Q: What does r²SCAN give for KMnOF2 (I4/mcm)?
A: The volumetric mass density is 3.84 g/cm³, the decomposition energy ΔE_d (compound minus competing phases) is 59 meV atom⁻¹ and the E_coh per atom is 4.38 eV/atom.

Q: What does r2SCAN+U give for NaLiFeO3 (Fdd2)?
A: The volumetric mass density is 3.78 g/cm³ and the decomposition energy ΔE_d (compound minus competing phases) is 8 meV atom⁻¹.

Q: What does r2SCAN+rVV10 give for TlTaN2 (thallium tantalum nitride) (R-3m)?
A: The E_form is -0.6 eV/atom.

Task: estimate the r2SCAN+U+rVV10 result for Mn3Si2O5(OH)4 (P31m).
Answer: E_form -2.1 eV/atom

Q: What does r2SCAN+rVV10 give for Tl3SrBr5 (thallium strontium bromide) (P2_12_12_1)?
A: The net magnetization is 0.0 μB/atom.

Task: estimate the r2SCAN+rVV10 result for DyWO4Cl (C2/m).
Answer: modulus of rigidity (G) 21 GPa and E-modulus 57 GPa

Q: What does r²SCAN give for RbLiZrF6 (rubidium lithium zirconium fluoride) (Cmcm)?
A: The computed direct band gap is 7.44 eV.

Task: estimate the r²SCAN result for KPrGeSe4 (P2_1) (remark: 4f moments left out).
Answer: net magnetization 0.0 μB/atom

Q: What does GGA-PBE give for La2CoFeO6 (R-3)?
A: The mean atomic volume is 12 Å³/atom.

Q: What does r²SCAN give for TaRhP (tantalum rhodium phosphide) (Pnma)?
A: The K_0 is 259 GPa.

Q: What does HSE give for Li3VS4 (P-43m)?
A: The computed direct band gap is 3.26 eV.

Task: estimate the r2SCAN+U result for MnV4O5 (manganese vanadium oxide) (Cm).
Answer: volumetric mass density 5.14 g/cm³, decomposition energy ΔE_d (compound minus competing phases) 158 meV atom⁻¹ and N(E_F) 0.08 per eV per atom

Task: estimate the GGA-PBE result for intermetallic YZr (Pm-3m).
Answer: volumetric mass density 5.53 g/cm³, decomposition energy ΔE_d (compound minus competing phases) 294 meV atom⁻¹, E_coh per atom 4.90 eV/atom and N(E_F) 2.18 per eV per atom

Task: estimate the r2SCAN+rVV10 result for B3O4F (Pc).
Answer: volumetric mass density 2.30 g/cm³, decomposition energy ΔE_d (compound minus competing phases) 52 meV atom⁻¹ and E_coh per atom 6.50 eV/atom

Task: estimate the r2SCAN+rVV10 result for Th3Ni3Sb4 (thorium nickel antimonide) (I-43d).
Answer: modulus of rigidity (G) 72 GPa and E-modulus 179 GPa

Task: estimate the GGA-PBE result for Al3VO6 (R-3).
Answer: E_form -2.8 eV/atom

Q: What does r2SCAN+rVV10 give for Na2Ba2OTe2 (I4/mmm)?
A: The net magnetization is 0.0 μB/atom.

Task: estimate the the Hubbard-I limit (on PBEsol, with multiplets scaled to measurement) result for SmAu2Ge2 (samarium gold germanide) (P4/nmm).
Answer: position of the empty 4f level relative to E_F 0.49 eV and valency of the lanthanide ion within Hubbard-I 3

Q: What does HSE give for BeGeF4 (P2_1)?
A: The computed direct band gap is 6.63 eV.

Task: estimate the r²SCAN result for intermetallic Ta3Pt (Pm-3n).
Answer: K_0 240 GPa

Q: What does r2SCAN+rVV10 give for AgGa2S3I (Cm)?
A: The computed bandgap is 1.5 eV.

Task: estimate the r²SCAN result for intermetallic LaPtAl (Pnma).
Answer: mean atomic volume 22 Å³/atom

Q: What does r²SCAN give for NbMoBe4C4 (P63/mmc)?
A: The mean atomic volume is 8 Å³/atom.

Task: estimate the r²SCAN result for delta-tungsten mononitride.
Answer: mean atomic volume 10 Å³/atom
Experiment gives it a volume of 10.23 Å³/atom (diffraction).

Task: estimate the r²SCAN result for lutetium trifluoride (LuF3) (Pm-3m).
Answer: net magnetization 0.0 μB/atom

Task: estimate the HSE result for GdAlWO6 (gadolinium aluminum tungsten oxide) (P-31c).
Answer: computed direct band gap 4.70 eV and volumetric mass density 7.13 g/cm³

Q: What does r²SCAN give for intermetallic ReNiOs (Ama2)?
A: The modulus of rigidity (G) is 163 GPa and the E-modulus is 425 GPa.

Q: What does r2SCAN+rVV10 give for Rb2AgAuBr6 (rubidium silver gold bromide) (I4/mmm)?
A: The mean atomic volume is 32 Å³/atom.

Q: What does r²SCAN give for Cs2AgCuF6 (P42/mnm)?
A: The net magnetization is 0.0 μB/atom.

Q: What does r²SCAN give for ThMgSi (thorium magnesium silicide) (I4/mmm)?
A: The modulus of rigidity (G) is 57 GPa and the E-modulus is 138 GPa.

Task: estimate the vdW-DF-cx result for ZrTiSe4S2 (Pm).
Answer: net magnetization 0.0 μB/atom

Task: estimate the r2SCAN0 result for barium zinc fluoride (BaZnF4) (Cmc2_1).
Answer: E_form -3.5 eV/atom